First-principles data

GW (G0W0 from PBE) predicts that rocksalt PbTe [Fm-3m, no. 225] (+2% strain along [001], no Poisson relaxation) has a calculated smallest direct gap of 1.169 eV. In experiments on unstrained PbTe (rocksalt, Fm-3m), the smallest direct gap is 0.32 eV (300 K, direct).

revTPSS gives BaHfO6Ti2 [P4/mmm, no. 123] a density of states N(E) averaged over approximately EF ± 0.2 eV of 0.465 states/eV per atom.

HSE06 gives Ba2FeNbO6 [P4/mmm] (+1.6% biaxial strain in the (110) plane) a total magnetic moment per atom of 0.50 Bohr magnetons per atom.

rev-vdW-DF2 gives Bi2GeSb2Te7 [P-3m1, no. 164] (+1.5% axial strain in the [11-20] direction) an average volume per atom of 32.6 Å^3/atom.

revPBE+D3(BJ) predicts that lonsdaleite (C) [P63/mmc, no. 194] (+1.6% (0001) biaxial strain) has a me* of 0.36 m₀. As measured, unstrained C (diamond, Fd-3m) has an electron mass of 0.386 m_e (single crystal, conductivity, time-resolved cyclotron resonance).

r2SCAN gives Al4As6Ga3N [R3m, no. 160] a calculated E_gap of 0.28 eV.

r2SCAN predicts that N2ScY [R-3m, no. 166] has a lowest optical phonon frequency at Γ (imaginary shown as negative) of 121.6 1/cm.

PBEsol predicts that α-AlCl4Cu (+0.5% axial strain in the [001] direction) has an average volume per atom of 24.0 Å^3/atom. Experiment gives unstrained AlCl4Cu (Pna21) a volume of 25.06 Å³/atom (293 K, diffraction).

HSE06 predicts that CdO2Zn [P3m1, no. 156] has a calculated E_gap of 1.46 eV.

HSE06@PBE gives Al2As3GaIn3P3 [Cm, no. 8] a calculated E_gap of 1.76 eV.

LDA gives ScGe2SbTe5 [P3m1] a calculated smallest direct gap of 0.415 eV.

PBE+D4 predicts that AlAsBBi [P3m1, no. 156] has a lowest optical phonon frequency at Γ (imaginary shown as negative) of 57.40 1/cm.

LDA predicts that hexagonal diamond Si [P63/mmc, no. 194] (+3.6% biaxial strain in (0001), no Poisson relaxation) has a calculated smallest direct gap of 0.441 eV. When unstrained Si (phase not stated) is measured, the smallest direct gap is 3.4 eV (4.2 K, at the Γ point).

PW91 predicts that MgO5Sb2 [Cmcm, no. 63] has a density of states N(E) averaged over approximately EF ± 0.4 eV of 0.240 states/eV per atom.

LDA predicts that KNO3-IV (+3% biaxial strain in (001), no Poisson relaxation) has a calculated smallest direct gap of 2.857 eV.

WC gives CaMnFeP2 [I-4m2] (-2% biaxial strain in the (001) plane) a calculated E_gap of 0.00 eV.

PET-MAD-S 1.6 (machine-learned potential) predicts that La3NPb [Pm-3m, no. 221] (under 1 GPa) has an average volume per atom of 26.2 Å^3/atom.

PBEsol gives InLuO8Ta2 [P2, no. 3] (remark: doubtful) a harmonic average of the effective mass of holes over crystal directions of 1.549 m₀.

PBEsol gives SeTeZn2 [P3m1, no. 156] a K0 of 56 GPa.

PBE gives InAlN2 [P3m1] (+2% biaxial strain in the (11-20) plane, other dimensions held) a calculated E_gap of 0.65 eV. Experiment gives Al0.5In0.5N (alloy, wurtzite, P63mc) an optical gap of 2.56 eV (film, sputtered on sapphire, degenerate n-type 10^20-10^21 cm-3, Burstein-Moss shifted).

PBE gives AsNb2P [Pc, no. 7] a unit-cell parameter a of 4.821 Å, a cell parameter along the b axis of 4.821 Å, a cell length c of 6.270 Å, a crystal density of 7.199 g/cc, a mean nearest-neighbour distance of 2.567 Å and a β (conventional cell) of 112.6 °.

Stillinger-Weber (force field) gives sphalerite-type CdTe an average volume per atom of 34.0 Å^3/atom. As measured, it has a volume of 34.01 Å³/atom (diffraction).

PBE predicts that epsilon-H2Hf has a lowest optical phonon frequency at Γ (imaginary shown as negative) of 1013 1/cm.

r2SCAN+rVV10 predicts that Br6Mo [Im-3m, no. 229] has an average volume per atom of 40.5 Å^3/atom.

r2SCAN predicts that B3GaSb6Sc2 [P3m1, no. 156] has a formation energy from the elements of 0.18 eV atom⁻¹.

PET-OMat-S (machine-learned potential) predicts that Chevrel-phase InMo6Se8 [R-3, no. 148] (+1% (0001) biaxial strain) has an average volume per atom of 21.8 Å^3/atom.

r2SCAN gives SbSn [P4/mmm, no. 123] (+1.5% axial strain in the [110] direction) (remark: doubtful) an average Fermi velocity of 12.30 10⁵ m/s.

PBE predicts that O4TaY [I-4m2, no. 119] has an average volume per atom of 14.8 Å^3/atom. Experimentally, O4TaY (P2/c) has a volume of 12.22 Å³/atom (diffraction).

PET-OMat-S (machine-learned potential) predicts that L10 FeNi [P4/mmm] has an average volume per atom of 11.2 Å^3/atom. Experimentally, it has a volume of 11.49 Å³/atom (diffraction).

PBEsol gives AlBaHSi [P3m1, no. 156] (+1% (10-10) biaxial strain) (remark: without LO-TO splitting) a highest phonon wavenumber at q = 0 (without LO–TO splitting) of 1227 1/cm.

PBE predicts that Fe2Sc2Sn [P4/mbm, no. 127] has a max. atomic spin moment ms of 2.110 Bohr magnetons.

PBE gives KLi2NaSe2 [P4mm, no. 99] (+2% biaxial strain in (001), no Poisson relaxation) (remark: without LO-TO splitting) a highest phonon wavenumber at q = 0 (without LO–TO splitting) of 363 1/cm.